Calculated properties

* W2MoSi6 in C222, +0.75% biaxial strain in the (001) plane: GGA-PBEsol longest Si–X distance (X = first-shell neighbor) 2.692 Å, lattice strain Δd/d0 of the (001) planes -0.474 %
* SnIn₆Au₂ in P3̄m1, P3m1 order with 17% unlike pairs: PET-MAD-S 1.6 (machine-learned potential) E_rel (reference: P3̄m1 ordering, 33% unlike pairs) -3.648 meV atom⁻¹
* Al₄NbTi in Amm2: PET-MAD-S 1.6 (machine-learned potential) formation energy from the elements -0.44 eV per atom
* ZrSiO₄ in P2: DFT-LDA (remark: doubtful: it includes the strain energy of another functional's geometry) formation energy from the elements -3.18 eV per atom; vs measured: ZrSiO4 (zircon, I41/amd): formation enthalpy -2033.4 kJ/mol (298 K)
* FeI₂, two-dimensional crystal, +1% biaxial strain in its plane: HSE (remark: not the ground state; doubtful: the run may have ended in a false, metastable or unconverged electronic or spin state) largest atomic spin magnetic moment 3.586 Bohr magnetons
* MoTaS₄ in P6̄m2: PBE+D3(BJ) formation energy from the elements -1.07 eV per atom
* Li₂Na₂OS in R3̄m: GGA-PBEsol calculated VBM–CBM gap 1.85 eV
* AlSb in F-43m: GGA-PBEsol modulus of rigidity (Hill average) 28.74 GPa, E_Hill 73.18 GPa, elastic constant C11 80.37 GPa, elastic constant C12 40.54 GPa, elastic constant C44 36.74 GPa; vs measured: shear modulus 32.5 GPa (isotropic average), Young's modulus 83 GPa (polycrystal, 298 K), C11 87.69 GPa (single crystal, 298 K), C12 44.27 GPa (single crystal, 300 K), C44 41.55 GPa (sphalerite, 300 K, ultrasonic wave propagation)
* SnO, two-dimensional crystal: GGA-PBEsol ionization potential 5.41 eV
* Hg2SSe in P-4m2, +0.5% biaxial strain in the (001) plane: PBEsol+D3 volume 25.9 Å³/atom
* K2SeBr6 in Fm-3m, -0.5% uniaxial strain along [110]: GGA-PBE (remark: doubtful) average electron effective mass 0.39 m₀
* Ti₂ZrSr₃O₉ in P3̄m1, +1.5% biaxial strain in the (11-20) plane: B3LYP calculated minimum direct energy gap 4.146 eV
* W2TaSnS8 in P-6m2: MACE-MPA-0 (machine-learned potential) (remark: doubtful: it includes the strain energy of another functional's geometry) formation energy from the elements -0.61 eV per atom
* Sn₈AuSb in C222, +0.75% biaxial strain in the (001) plane: PET-OMAD-S (machine-learned potential) volume 26.7 Å³/atom
* NiTi in P6̄m2, at 7.5 GPa: DFT-LDA volume 12.1 Å³/atom; vs measured: NiTi (P21/m) at ambient pressure: volume 13.70 Å³/atom (diffraction)
* Ga₂NP in R3m, -1.6% uniaxial strain along [0001]: GGA-PBEsol mean ε_trans 0.381 %